Simulation summary

At the GGA-PBE level, tetragonal WSi2 in I4/mmm shows a magnetization M of 0.00 μB/atom.
According to GGA-PBE, a (110)-oriented RuSc2 surface in I4/mcm has an electron work function of 2.91 eV.
At the r2SCAN+rVV10 level, marcasite-type RuAs2 in Pnnm shows an E_form of -0.47 eV/atom.
According to r²SCAN, Ga2Zr5Si in I4/mcm has an E_form of -0.68 eV/atom.
At the VASP (PBEsol with hybrid band edges) level, GaSb, doped with 10^20.52 cm⁻³ Zn, grown at 700 °C with anion share 0.6 and 10^−3 bar of hydrogen, annealed at 350 °C shows an acceptor ionisation energy of 0.0107 eV and a log₁₀ of the solute saturation concentration in cm⁻³ of 20.36.
According to r²SCAN, a (100)-oriented NiRaSi surface in Pnma (spin polarization neglected) has a surface formation energy of 0.72 J m⁻².
At the the study of doping limits (r2SCAN+rVV10, against HSE06's band edges) level, K3Cu3Se2S in Cmcm shows a p-type doping limit above the VBM of -1.40 eV and an n-type dopability limit below the conduction-band minimum (CBM) of 1.02 eV.
At the r²SCAN level, VP2 in C2/m shows a V/N of 13.6 Å³ per atom.
According to the study of a defect (r2SCAN, against HSE06's band edges), interstitial hydrogen in CaKBr3 in Cmcm has an E_f(defect) at EF = (EV + EC)/2 for the most favorable chemical potentials of 2.43 eV.
At the r²SCAN level, Ni2Ca in P63/mmc shows a magnetization M of 0.09 μB/atom.
At the r²SCAN level, Co5Si2B in I4/mcm shows a V/N of 9.9 Å³ per atom.
According to r2SCAN+U, Co2TlKO4 in I-4 has a maximum local magnetic moment of 2.74 Bohr magnetons, a μ_0M_s of 0.00 T and a ferromagnetic stabilization energy relative to the lowest competing magnetic order of -304.9 meV per magnetic atom.
According to r²SCAN, AlLiSiO4 in Imma has a shear modulus G of 119 GPa and a modulus of elasticity in tension of 293 GPa.
At the PET-MAD, on a structure that it relaxed and DFT didn't level, a (010)-oriented CoTbGe2 surface in Cmcm shows a carbon adatom adsorption energy Ead predicted by an ML potential on its own relaxed structure of 2.18 eV, an energy of adsorption of CH3 from a machine-learning force field (MLFF) at the MLFF-relaxed geometry of 0.51 eV and a MLP-predicted Ead of C minus that of CH3 on the MLP-relaxed structure of 1.66 eV.
At the r²SCAN level, BaNi2Al9 in P6/mmm shows an E_form of -0.40 eV/atom.
At the r²SCAN level, a (20-21)-oriented Ir3LaB2 surface in P6/mmm shows a surface formation energy of 1.69 J m⁻².
At the r2SCAN+rVV10 level, Tl2YCuCl6 in R3 shows a magnetization M of 0.00 μB/atom.
At the r²SCAN level, Li19Na9Si7O28 in P1 shows a calculated Eg of 3.76 eV.
According to r²SCAN, SnPdPr in P-62m (remark: 4f levels left out) has a calculated Eg of 0.00 eV.
According to our DFT code (r2SCAN), nitrogen-doped ZnS containing 50 mol% ZnSe, with a dopant concentration of 10^17.25 cm⁻³, after growth in 10^0 bar of hydrogen at 1000 °C and anion share 0 (remark: hydrogen from H2 or its compound with the anion, whichever gives it the lower chemical potential) has a log10 hole carrier concentration (cm-3) of 17.02, a log₁₀ of the solute saturation concentration in cm⁻³ of 19.55 and a chemical potential excess over saturation of -0.785 eV.
According to a calculation of Ce³⁺'s light (PBEsol ΔSCF and a learned potential's force constants), SrIF in P4/nmm has a linewidth of each of the two Ce(III) emission sub-bands at 300 K of 149 meV.
At the r²SCAN level, a (20-1)-oriented Nd4N2Se3 surface in C2/m shows a surface formation energy of 0.70 J m⁻².
At the r²SCAN level, K3BN2 in P21/c shows a density of 2.23 g/cm^3, a signed distance to the hull of all other phases (positive above) of -54 meV per atom and a cohesion energy of 3.62 eV/atom.
According to r²SCAN, ZnCs3H5 in I4/mcm has an E_form of -0.33 eV/atom.
According to GGA-PBE, a (210)-oriented B2 RuZr surface in Pm-3m has a surface formation energy of 2.36 J m⁻².
At the r²SCAN level, β-SrCN2 shows a V/N of 17.2 Å³ per atom. Measurements on it find a volume of 17.12 Å³/atom (293 K, diffraction).
At the DFT code (PBEsol) level, Si: the Si(001) surface with 1 Ge, 4 O and 1 H added, and 1 Si removed, structure 9bde16 shows a net change in energy since the start of -1.15 eV.
According to VASP (PBEsol), Zn-doped CuInSe2 (10^20.7 cm⁻³) grown at 550 °C with an anion share of 1 and a Cu share of 1 (remark: a lower limit) has a log₁₀ of the solute saturation concentration in cm⁻³ of 21.50.
According to r2SCAN+rVV10, Rb2CsBN2 in Cmcm has an E_form of -0.56 eV/atom.
At the r2SCAN+rVV10 level, a (001)-oriented ZnRu3Ba2P4 surface in P4/nmm (terminated at a different atomic plane) shows a surface formation energy of 1.09 J m⁻².
At the GGA-PBE level, CsNi2Se2 in I4/mmm shows a density of 5.79 g/cm^3, a signed distance to the hull of all other phases (positive above) of 77 meV per atom, a cohesion energy of 3.61 eV/atom and a DOS at the Fermi level of 0.92 per eV per atom.
According to VASP (PBEsol with hybrid band edges), a 4H-SiC crystal grown in hydrogen (10^−1 bar, 2000 °C, anion share 0.5) with Al incorporated at 10^19.8 cm⁻³ and then heat-treated at 1200 °C (remark: hydrogen from H2 or its compound with the anion, whichever gives it the lower chemical potential) has a log10 hole carrier concentration (cm-3) of 17.17, a log₁₀ of the charge carried by compensating defects in e per cm³ of 17.62 and a chemical potential excess over saturation of -0.157 eV.